Formula; Symmetry; System; Method; Average volume per atom [Å3/atom]; observed
YAl2; P6/mmm; under biaxial strain of -2% in the (0001) plane; MS-B86bl; 20.9; -
In4GaP3Sb2; R3m; -; SOGGA; 27.5; -
BaSb2O6; P4/mmm; -; vdW-DF-C09; 15.0; BaSb2O6 (P-31m): volume = 15.59 Å³/atom (294 K, diffraction)
CoAl; P6/mmm; -; hybrid DFT (HSE06); 14.8; -
TeS2; C2; -; HSE06+D3; 29.6; -
NSe2O; P-1; at 2 GPa; HSE06+D3(BJ); 17.1; -
Sr2Fe2OS2Cl2; I4/mmm; ε_[001] = -2%, uniaxial; hybrid DFT (HSE06); 19.4; -
ScPdAs; Pnma; -; DFT (PBEsol); 16.6; -
Ge5SiC2; R3m; -; DFT (r2SCAN); 16.8; -
Al3Ga5C2O8; P1; -; SevenNet-0+D3(BJ) (machine-learned potential); 13.3; -
Cu3Al; I4/mmm; -; MACE-MPA-0 (machine-learned potential); 12.5; -
La2LuAlS6; R3; -; DFT (PBEsol); 22.4; -